{"compound": "Hf2Zr2S7Se", "space_group": "Cm", "system": "sheet, 1L", "method": "HSE06+D3(BJ)", "calculated min. direct gap [eV]": 1.803}
{"compound": "NaRhS2", "space_group": "P-3m1", "method": "hybrid DFT (HSE06)", "calculated min. direct gap [eV]": 2.319}
{"compound": "KAlS2", "space_group": "C2/c", "system": "(001)-oriented surface, 10.1 Å slab", "method": "MS-PBEl", "calculated min. direct gap [eV]": 3.811}
{"compound": "Pb2SeTe", "space_group": "I41/amd", "method": "HISS+SOC", "calculated min. direct gap [eV]": 0.172, "measured": "PbSe0.5Te0.5 (alloy, Fm-3m): band gap 0.3 eV (300 K, optical gap)"}
{"compound": "AlGeO3", "space_group": "P-31m", "system": "(11-20)-oriented surface, 9.7 Å slab", "method": "mTASK", "calculated min. direct gap [eV]": 3.700}
{"compound": "Cd2HgSSe2", "space_group": "Cmc21", "system": "(010)-oriented surface, 7.4 Å slab", "method": "hybrid DFT (HSE06)", "calculated min. direct gap [eV]": 1.963}
{"compound": "PtTeSe4", "space_group": "C2/m", "system": "sheet, 1L", "method": "HSE06+D3(BJ)", "calculated min. direct gap [eV]": 1.203}
{"compound": "Ge9C", "system": "(010) film, around 8 Å in thickness", "method": "DFT (PBEsol)", "remark": "doubtful: the gap is so narrow that the bands may be crossed or inverted", "calculated min. direct gap [eV]": 0.149}
{"compound": "PbClI", "space_group": "P3m1", "method": "rev-vdW-DF2", "calculated min. direct gap [eV]": 2.527}
{"compound": "Pb5SSe3Te", "space_group": "Cm", "system": "(010) surface, 8.7 Å film", "method": "hybrid DFT (HSE06)", "calculated min. direct gap [eV]": 1.812}
{"compound": "In2SeS", "space_group": "Imm2", "system": "sheet, 1 layer", "method": "PBEsol+D3(BJ)", "calculated min. direct gap [eV]": 1.814}
{"compound": "RbNa2AuO2", "space_group": "Pnnm", "method": "HISS+SOC", "calculated min. direct gap [eV]": 3.731}